Within GGA-PBEsol, Cd2BaPSb in P3m1, trigonal is found to have an electronic DOS in a window of about ±0.2 eV centered on the Fermi energy of 0.038 states/eV per atom.
WMo3N4 in C2/m (-1.2% biaxial strain in the (100) plane) was studied in r²SCAN, where its electronic DOS in a window of about ±0.2 eV centered on the Fermi energy equals 0.432 states/eV per atom, its total energy per atom referenced to zero strain equals 6.411 meV atom⁻¹ and its mean in-plane stress σ∥ (positive = tensile) equals -8.220 GPa.
Within GGA-PBE, TaCo2Ag in Fm-3m (on the lattice of TaRu2Ag) (remark: doubtful) is found to have an electronic DOS in a window of about ±0.2 eV centered on the Fermi energy of 0.553 states/eV per atom.
Within rVV10, WMoP2Br2 in P-6m2 (at 1 GPa) is found to have an electronic DOS in a window of about ±0.2 eV centered on the Fermi energy of 0.978 states/eV per atom.
CsB2C6 in Amm2, orthorhombic was studied in GGA-PBE (remark: doubtful: the k-mesh, or the interpolation on it, may be too coarse), where its electronic DOS in a window of about ±0.2 eV centered on the Fermi energy equals 0.233 states/eV per atom.
AgNaO in P4/mmm (at 2.5 GPa) was studied in PW91 (remark: doubtful), where its electronic DOS in a window of about ±0.2 eV centered on the Fermi energy equals 0.121 states/eV per atom.
Within GGA-PBEsol, NbTi in P3m1, trigonal is found to have an electronic DOS in a window of about ±0.2 eV centered on the Fermi energy of 1.406 states/eV per atom.
Ti2InN in P63/mmc, hexagonal was studied in GGA-PBE (remark: doubtful), where its electronic DOS in a window of about ±0.2 eV centered on the Fermi energy equals 0.613 states/eV per atom.
CoFe3B4 in Imm2, orthorhombic (uniaxial ε_[100] = +1%, ε⊥ = 0) was studied in revPBE, where its electronic DOS in a window of about ±0.2 eV centered on the Fermi energy equals 0.512 states/eV per atom, its electron spin polarization in an energy window around EF equals -58.34 % and its largest single-site spin moment (m_max) equals 1.748 μ_B.
NbZrHfN3 in I4mm, tetragonal (biaxial ε∥ = +0.8%, (001) plane) was studied in GGA-PBEsol, where its electronic DOS in a window of about ±0.2 eV centered on the Fermi energy equals 0.364 states/eV per atom, its total energy per atom referenced to zero strain equals 2.990 meV atom⁻¹ and its mean in-plane stress σ∥ (positive = tensile) equals 5.500 GPa.
Pt2Mo-type Ni2V ((100) plane strained biaxially by -1.5%, remaining dimensions unchanged) was studied in GGA-PBEsol (remark: doubtful: the average over energy may be far from the value at the Fermi level itself, and can even change the other way), where its electronic DOS in a window of about ±0.2 eV centered on the Fermi energy equals 0.841 states/eV per atom.
SbFe3O6 in R3 was studied in revPBE, where its electronic DOS in a window of about ±0.2 eV centered on the Fermi energy equals 0.743 states/eV per atom, its electron spin polarization in an energy window around EF equals -19.88 % and its largest single-site spin moment (m_max) equals 3.506 μ_B.
ZrSi2-type hafnium digermanide (biaxial ε∥ = +0.5%, (001) plane) was studied in GGA-PBEsol, where its electronic DOS in a window of about ±0.2 eV centered on the Fermi energy equals 0.268 states/eV per atom, its total energy per atom referenced to zero strain equals 0.519 meV atom⁻¹ and its mean in-plane stress σ∥ (positive = tensile) equals 1.058 GPa.
Within r²SCAN, Al2NiHf in I4/mmm, tetragonal (under 4.5 GPa pressure) is found to have an electronic DOS in a window of about ±0.2 eV centered on the Fermi energy of 0.603 states/eV per atom.
Within PW91, Mo2W2TaC5 in P3m1, trigonal (under 1.5 GPa pressure) is found to have an electronic DOS in a window of about ±0.2 eV centered on the Fermi energy of 0.285 states/eV per atom.
Within PW91, ZrGeH3 in Cmcm, orthorhombic (at the lattice parameters of ZrPbH3) is found to have an electronic DOS in a window of about ±0.2 eV centered on the Fermi energy of 0.211 states/eV per atom.
TaFeLaNaO6 in F-43m, cubic (under 6 GPa pressure) was studied in r²SCAN, where its electronic DOS in a window of about ±0.2 eV centered on the Fermi energy equals 0.386 states/eV per atom, its electron spin polarization in an energy window around EF equals -100 % and its largest single-site spin moment (m_max) equals 0.911 μ_B.
Within WC, AlCuNi in F-43m, cubic (at the lattice parameters of RuCuAl) is found to have an electronic DOS in a window of about ±0.2 eV centered on the Fermi energy of 0.564 states/eV per atom, a ⟨vF⟩ of 6.893 10⁵ m/s and a largest single-site spin moment (m_max) of 0.000 μ_B.
rhombohedral BFO was studied in GGA-PBEsol (remark: not the ground state), where its electronic DOS in a window of about ±0.2 eV centered on the Fermi energy equals 0.619 states/eV per atom, its electron spin polarization in an energy window around EF equals -64.74 % and its largest single-site spin moment (m_max) equals 2.794 μ_B. When BiFeO3 (R3c) is measured, the ordered moment is 3.9 μB (for Fe, give or take 0.2, including the spin that spreads onto neighbouring oxygen, at 5 K, by inelastic neutron scattering, on a single crystal).
Within DFT-LDA, NiPdPtRu in Pmmm, orthorhombic (+4.5% shear, axes [001] and [010]) is found to have an electronic DOS in a window of about ±0.2 eV centered on the Fermi energy of 1.461 states/eV per atom, a total energy per atom referenced to zero strain of 12.62 meV atom⁻¹ and a shear stress of 6.825 GPa.
Within DFT-LDA, B2 CoTi in Pm-3m, cubic is found to have an electronic DOS in a window of about ±0.2 eV centered on the Fermi energy of 1.293 states/eV per atom, a ⟨vF⟩ of 3.393 10⁵ m/s and a largest single-site spin moment (m_max) of 0.000 μ_B.
Within GFN1-xTB (tight binding), a two-dimensional (2D) nanosheet of WNbS2Se2 (ε_biax = -0.75% in plane) (remark: doubtful: it relaxed to a cell whose proportions differ from the given one's by over 8%) is found to have an electronic DOS in a window of about ±0.2 eV centered on the Fermi energy of 0.361 states/eV per atom, a total energy per atom referenced to zero strain of 0.938 meV atom⁻¹ and an avg. in-plane σ2D (tension > 0) of -0.845 N/m.
K2RuCl3Br3 in R3m (+1% biaxial strain in the (0001) plane) was studied in GGA-PBE, where its electronic DOS in a window of about ±0.2 eV centered on the Fermi energy equals 0.655 states/eV per atom, its electron spin polarization in an energy window around EF equals -99.99 %, its largest single-site spin moment (m_max) equals 1.425 μ_B, its total energy per atom referenced to zero strain equals 0.277 meV atom⁻¹ and its mean in-plane stress σ∥ (positive = tensile) equals 0.206 GPa.
Nb3W4Ta in Cmmm, orthorhombic (+6.75% shear, axes [001] and [010]) was studied in GGA-PBEsol, where its electronic DOS in a window of about ±0.2 eV centered on the Fermi energy equals 0.665 states/eV per atom, its total energy per atom referenced to zero strain equals 26.59 meV atom⁻¹ and its shear stress equals 7.502 GPa.